{"compound": "Sb3In2", "space_group": "#164", "method": "DFT (PBE)", "average DOS within approximately ±0.2 eV of the Fermi level [states/eV per atom]": 0.472}
{"compound": "AlB2P3(11-20) surface", "space_group": "#156", "system": "5.1 Å thick film", "method": "DFT (PBE)", "E_surf [J m⁻²]": 1.01}
{"compound": "Ba2SrTi3O9", "space_group": "P4mm", "method": "DFT (PBEsol)", "a-axis lattice constant [Å]": 3.945, "c lattice constant [Å]": 12.03}
{"compound": "monoclinic Cu2SnS3(010) surface", "system": "17.1 Å thick film", "method": "PET-OMat-S (machine-learned potential)", "E_surf [J m⁻²]": 0.40}
{"compound": "Hg3S2Se(100) surface", "space_group": "#119", "system": "6.3 Å thick film", "method": "DFT (PBE)", "remark": "doubtful: it includes the strain energy of another functional's geometry", "E_surf [J m⁻²]": 0.25}
{"compound": "ScInAl2N4", "space_group": "P2/m", "system": "neutral In-on-Al antisite (site 1 of 2), 32-atom cell, from the pure elements", "method": "DFT (PBE)", "remark": "doubtful: it includes the strain energy of another functional's geometry", "energy of formation [eV]": 4.05}
{"compound": "TiNbAl6", "space_group": "#12", "system": "Zn-on-Al substitution (next to 8 Al, 1 Nb and 3 Ti), 1 out of 18", "method": "PET-OMat-S (machine-learned potential)", "substitution energy [eV]": 0.36}
{"compound": "theophrastite (H2NiO2)", "measured": "ordered moment = 2 μB (beta, brucite type, powder, for Ni, neutron diffraction)", "method": "r²SCAN+rVV10", "largest atomic spin magnetic moment [Bohr magnetons]": 1.687}
{"compound": "WMoTe4", "space_group": "#187", "system": "In-on-Mo substitution, 1 out of 4", "method": "rev-vdW-DF2", "remark": "doubtful", "substitution energy [eV]": 2.61}
{"compound": "W2MoGeSi5(010) surface", "space_group": "#8", "system": "6.8 Å thick film", "method": "r2SCAN meta-GGA", "average DOS within approximately ±0.2 eV of the Fermi level [states/eV per atom]": 0.660}
{"compound": "CdSn3O4", "space_group": "#38", "system": "nanosheet, 1L nanosheet", "method": "PBE+D3(BJ)", "ΔEf [eV atom⁻¹]": -1.08}
{"compound": "CaMn2Ge2(100) surface", "space_group": "#139", "system": "7.9 Å thick film", "method": "r2SCAN meta-GGA", "magnetic moment [μB/atom]": 1.30}
{"compound": "HfTiCl8", "space_group": "P-1", "method": "rev-vdW-DF2", "atomic volume [Å³ per atom]": 25.7}
{"compound": "AlBP2", "system": "sheet", "method": "PBE+D3", "VBM depth below vacuum [eV]": 5.19}
{"compound": "InGa2PAs2(100) surface", "space_group": "#44", "system": "4.1 Å thick film", "method": "r2SCAN meta-GGA", "CBM depth below vacuum [eV]": 3.54}
{"compound": "BaCaSn2O6", "space_group": "Fm-3m", "method": "DFT-LDA", "me* [m_e]": 0.16}